{"compound": "kesterite Cu2ZnGeS4", "space_group": "I-4", "system": "Sn substituting for Zn, 1 in 5", "method": "HSE06", "calculated widest DOS gap near the Fermi level EF [eV]": 1.337, "calculated energy of the lowest unoccupied state relative to the highest occupied state [eV]": 1.337, "experiment": "undoped Cu2ZnGeS4 (I-4): band gap 2.07 eV (300 K, optical transmission)"}
{"compound": "scandium iron silicide Sc3FeSi3", "space_group": "C2/m, monoclinic", "system": "titanium incorporated on the scandium sublattice (Ti(Sc)) (10-fold site), 1 in 18", "method": "HISS", "density of states within about 0.4 eV of the Fermi energy [states/eV per atom]": 0.376}
{"compound": "titanium ruthenium nickel silicide Ti4RuNi3Si4", "space_group": "Pm, monoclinic", "system": "neutral ruthenium-on-titanium antisite (Ru(Ti)) (site 1 of 4), 24-atom cell, from the pure elements", "method": "HSE06", "remark": "doubtful: it includes the strain energy of another functional's geometry", "energy of formation [eV]": 0.7}
{"compound": "scandium indium gallium nitride Sc3In3Ga2N8", "space_group": "Cm, monoclinic", "system": "neutral vacant indium site (Va(In)) (site 2 of 3), 48-atom cell", "method": "r²SCAN", "remark": "doubtful: the moment doesn't fit the electron count, so bands are partly filled on this k-mesh", "calculated widest DOS gap near the Fermi level EF [eV]": 1.355, "calculated energy of the lowest unoccupied state relative to the highest occupied state [eV]": 0.000}
{"compound": "Ga5PSb4", "space_group": "I-4, tetragonal", "system": "neutral antimony-on-phosphorus antisite (Sb(P)), 40-atom cell, from the pure elements", "method": "PBEsol", "energy of formation [eV]": 0.6}
{"compound": "chalcopyrite MgGeP2", "system": "silver incorporated on the magnesium sublattice (Ag(Mg)), 1 in 10", "method": "r²SCAN", "unit-cell parameter a [Å]": 5.777, "unit-cell edge length c [Å]": 10.52, "mean dopant–neighbour distance over the 4 closest atoms [Å]": 2.495, "relative change in mean atomic volume [%]": -0.463}
{"compound": "Sr-Au-Ga compound SrAu6Ga2", "space_group": "C2/m, monoclinic", "system": "neutral gold-on-strontium antisite (Au(Sr)), 36-atom cell", "method": "r²SCAN", "density of states within about 0.4 eV of the Fermi energy [states/eV per atom]": 0.324}
{"compound": "Pd-Cu compound Pd5Cu3", "space_group": "Cmmm, orthorhombic", "system": "neutral vacant palladium site (Va(Pd)) (site 3 of 3), 32-atom cell", "method": "HISS", "density of states within about 0.4 eV of the Fermi energy [states/eV per atom]": 0.427}
{"compound": "Al5P2AsSb2", "space_group": "Imm2, orthorhombic", "method": "PET-OMAD-S (machine-learned potential)", "G_Hill [GPa]": 34.91, "aggregate Young's modulus Y (VRH) [GPa]": 88.74, "νH": 0.271, "hardness (Vickers, empirical estimate) [GPa]": 5.272, "longitudinal sound speed in the polycrystalline material [km s⁻¹]": 5.588, "transverse sound velocity vt of the polycrystalline aggregate [km s⁻¹]": 3.132}
{"compound": "Hf2GeAs3", "space_group": "P-4m2", "system": "neutral As vacancy (5-fold site), 24-atom cell, from the pure elements", "method": "PBEsol", "energy of formation [eV]": 2.6}
{"compound": "double perovskite Ca2FeOsO6", "space_group": "P21/c", "system": "(010) surface, 5.5 Å film", "method": "r²SCAN", "specific surface energy [J/m2]": 1.4}
{"compound": "Mg2NiSi", "space_group": "P63/mmc", "system": "(10-10) surface, 7.1 Å film", "method": "HSE12s", "remark": "doubtful", "electron work function [eV]": 3.5}
{"compound": "V-Sn compound VSn", "space_group": "I4/mmm, tetragonal", "system": "(001) face, 22.3 Å film", "method": "PBEsol", "density of states within about 0.2 eV of the Fermi energy [states/eV per atom]": 0.659}
{"compound": "titanium tantalum germanide Ti2TaGe6", "space_group": "C222, orthorhombic", "system": "(001) face, 20.2 Å film", "method": "PBEsol", "specific surface energy [J/m2]": 1.8}
{"compound": "strontium oxide SrO", "space_group": "P4_2/mnm, tetragonal", "method": "LDA", "calculated energy band gap [eV]": 2.1, "experiment": "SrO (Fm-3m): band gap 5.8 eV"}
{"compound": "indium aluminum arsenide InAl2As3", "space_group": "Pmn2_1, orthorhombic", "method": "LDA", "electron effective mass m* [m_e]": 0.06}